Calculated properties

CaTiAsI in Pmm2 by PET-OMat-S (machine-learned potential) (remark: doubtful: it relaxed to a cell whose proportions differ from the given one's by over 8%) => volume per atom 33.8 Å³ per atom
NiSb in P6₃/mmc, wurtzite starting geometry by PBE => volume per atom 21.3 Å³ per atom
Ca₂Sc₂CAs₂ in P-6m2 by PET-MAD-S 1.6 (machine-learned potential) => volume per atom 23.3 Å³ per atom
ScGa₃O₆ in R3, +1.5% strain applied along the [11-20] axis by MACE-MPA-0 (machine-learned potential) => volume per atom 10.5 Å³ per atom
Zr₆PdZn in Pm-3 by SevenNet-0 (machine-learned potential) => volume per atom 20.8 Å³ per atom
wurtzite CdS by r²SCAN => volume per atom 25.4 Å³ per atom; vs experiment: volume = 25.12 Å³/atom (diffraction)
GeSi2O6 in C222, -0.8% uniaxial strain along [100] by PBE => volume per atom 14.9 Å³ per atom
TaSiC2 in P3m1, +0.5% biaxial strain in the (0001) plane by PET-OMAD-S (machine-learned potential) => volume per atom 12.3 Å³ per atom